Calculated properties

When MgWO4 (P2/c) is measured, the band gap is 4.95 eV (77 K, excitation threshold of thermally stimulated luminescence). At the G₀W₀@PBE level, huanzalaite (magnesium tungstate) (with r2SCAN cell and atomic positions) shows a calculated smallest direct band-gap energy E_g,dir of 5.25 eV.
At the HSE06 level, tetragonal LaOCl in P4/nmm (on the r2SCAN structure) shows a calculated smallest direct band-gap energy E_g,dir of 5.70 eV.